Computed values

| Compound | Symmetry | System | Method | Remark | Calculated band gap [eV] | measured |
|---|---|---|---|---|---|---|
| ordered Cd$_{0.25}$Zn$_{0.75}$O | Cm, No. 8 | - | GW (G0W0 from PBE) | - | 1.05 | Cd0.25Zn0.75O (alloy, P63mc): band gap 2.46 eV (film, near-band-edge luminescence) |
| orthorhombic lanthanum yttrium oxide | - | Pnma starting geometry | HSE06@PBE | - | 7.20 | - |
| ordered HgSe$_{0.4}$Te$_{0.6}$ | C2, No. 5 | biaxial ε$_∥$ = -3%, (001) plane | DFT-LDA | - | 0.00 | - |
| BiAl2Ni4Sb | Pm | - | DFT (PBE) | - | 0.00 | - |
| GaLiCs$_2$H$_4$F$_2$ | C2/m, No. 12 | -2% [001] uniaxial strain | HSE06@PBE | - | 3.57 | - |
| w-boron nitride | P6$_3$mc, No. 186 | - | PBE0@PBE | - | 7.24 | BN (phase not stated): band gap 6.4 eV (300 K, indirect) |
| SnGeSi$_2$O$_8$ | Pmmm, No. 47 | - | PBE+U | - | 2.19 | - |
| GeTiO$_4$ | P-3m1, No. 164 | P-3m1 site ordering, fraction of unlike pairs = 25% | HSE06 hybrid DFT | - | 4.90 | - |
| Ti$_2$NbHf$_2$C$_5$ | Imm2, No. 44 | - | DFT (PBEsol) | - | 0.00 | - |
| lithium hexafluorostannate | P-31m, No. 162 | - | HSE06 hybrid DFT | - | 7.35 | - |
| HInO2 | Pnnm | - | HSE06@PBE | - | 3.79 | HInO2 (Pmn21): optical gap 3.7 eV (at an unstated temperature, by diffuse reflectance, on a powder) |
| ordered Sc$_{0.25}$In$_{0.75}$N | Cm, No. 8 | (001) in-plane biaxial strain of +2.4%, no out-of-plane cell relaxation | DFT (PBEsol) | - | 0.60 | - |
| Bi$_5$AsSe$_3$Te$_3$ | P3m1, No. 156 | (0001) in-plane biaxial strain of +3%, no out-of-plane cell relaxation | HSE06 hybrid DFT | doubtful: the k-points may have missed a band edge, or a crossing of bands | 0.33 | - |
| ordered Ta$_{0.5}$Nb$_{0.5}$C | P4/mmm, No. 123 | +1.5% [110] uniaxial strain | WC | - | 0.00 | - |
| double perovskite MoZnSr$_2$O$_6$ | I4/m, No. 87 | - | HSE06@PBE | - | 4.16 | band gap 2.7 eV (powder, diffuse reflectance) |
| Hg$_3$Pb$_3$STe$_5$ | Pmmm, No. 47 | - | HSE06 hybrid DFT | - | 0.00 | - |
| Zr$_4$Se$_3$S$_3$Te$_2$ | - | isolated sheet | DFT (PBE) | - | 0.00 | - |
| Mg2NiCd2Zn | F222 | +1% uniaxial strain along [100] | vdW-DF2 | - | 0.00 | - |
| Ni$_2$CoFe | Pmm2, No. 25 | -0.5% [001] uniaxial strain | DFT (PBE) | - | 0.00 | - |
| PbSb2O6 | R-3m | at 4.5 GPa | r2SCAN meta-GGA | - | 3.09 | PbSb2O6 (P-31m) at ambient pressure: band gap 3.54 eV (powder, UV-vis diffuse reflectance) |
| Hf$_4$SSe$_5$Te$_2$ | P3m1, No. 156 | in the Pt$_4$SSe$_5$Te$_2$ lattice | DFT (PBE) | - | 0.00 | - |
| ordered SnS$_{1.5}$Se$_{0.5}$ | Ima2, No. 46 | biaxial ε$_∥$ = -0.5%, (001) plane | r2SCAN meta-GGA | - | 1.08 | - |
| Ag2ZrWS6 | R3 | - | HSE06@PBE | - | 1.13 | - |
| Te$_2$Ta$_2$O$_9$ | Fdd2, No. 43 | in the Te$_2$V$_2$O$_9$ lattice | r2SCAN meta-GGA | - | 3.04 | - |
| ordered Ge$_{0.5}$Si$_{0.5}$C | P-4m2, No. 115 | biaxial ε$_∥$ = -2.25%, (001) plane | DFT-LDA | - | 1.21 | - |
| Sn$_2$CdZnO$_6$ | R3, No. 146 | - | DFT (PBEsol) | - | 1.00 | - |
| SnGe$_2$C$_3$ | Imm2, No. 44 | in the SnSi$_2$C$_3$ lattice | PBE0 | - | 2.75 | - |
| MoWSSe$_3$ | P3m1, No. 156 | +4.5% shear deformation between [1-100] and [11-20] | GW (G0W0 from LDA) | doubtful | 0.92 | - |
| Mo$_2$W$_2$TiHf | Imm2, No. 44 | biaxial ε$_∥$ = -1%, (001) plane | WC | - | 0.00 | - |
| rutile titanium dioxide | P4$_2$/mnm, No. 136 | - | r2SCAN meta-GGA | - | 2.21 | band gap 3.03 eV (rutile) |
| CaMgF4 | Cmc21 | at 16 GPa | GLLB-SC | - | 13.04 | - |
| titanium disulfide | - | isolated sheet | TPSS | doubtful: so small a gap may close between the k-points | 0.10 | - |